Computed values

Ca2ScNbO6 (space group P4/mmm); GGA-PBEsol; volume 12.7 Å³/atom
orthorhombic ordered Ge0.5Sn0.5O2 (space group No. 65), ε_[010] = -1.5%, uniaxial; SevenNet-l3i5 (machine-learned potential) (remark: without LO-TO splitting); highest zone-center phonon frequency 772 cm-1
rhombohedral ordered Hg0.5Zn0.5Se (space group No. 160); DFT-LDA; volume 24.8 Å³/atom
orthorhombic NiMnSi (space group No. 62); GGA-PBEsol; volume 11.5 Å³/atom
MoSi2 (space group P6/mmm); GGA-PBEsol; volume 13.6 Å³/atom; vs measured: MoSi2 (I4/mmm): volume 13.42 Å³/atom (diffraction)
tetragonal Cd2Al (space group No. 139), in the AlAu2 lattice; r²SCAN (remark: without LO-TO splitting); highest zone-center phonon frequency 269 cm-1
InGaS2 (space group P-6m2); optB88-vdW; bulk modulus 29 GPa
LaLuAl2O6 (space group R32); PW91; hole mass (harmonic mean over directions) 0.940 m_e